First-principles data

| Formula | Space group | System | observed | Method | Result |
|---|---|---|---|---|---|
| Ta3Ge | Cmcm, no. 63 | (0 2 1)-oriented surface | - | r2SCAN meta-GGA | E_vac − E_F 4.48 eV |
| Na5Ca2N | R-3m, no. 166 | - | - | r2SCAN meta-GGA | bulk resistivity at room temperature 5.2 μΩ-cm |
| Rb3KLi2Y2(O2)F10 | C2/c, no. 15 | (1 0 0)-oriented surface | - | r2SCAN+rVV10 | surface energy σ 0.46 J m⁻² |
| ScZr2 | Cmcm, no. 63 | - | - | r2SCAN meta-GGA | E_f 0.04 eV/atom |
| α-SnS | Pnma | no spin | SnS (Pnma): volume 24.54 Å³/atom (diffraction) | r2SCANh | mean atomic volume 25.7 Å³/atom |
| Ho2PdGe6 | Amm2, no. 38 | - | - | r2SCAN meta-GGA | E_f -0.52 eV/atom |
| Ag3AuIn2Ga2Te8 | P2 | - | - | r2SCAN+rVV10 | net spin moment 0.00 μB/atom |
| BaSr2V2O8 | R-3m, no. 166 | - | - | HSE06 hybrid DFT | E_f -2.96 eV/atom |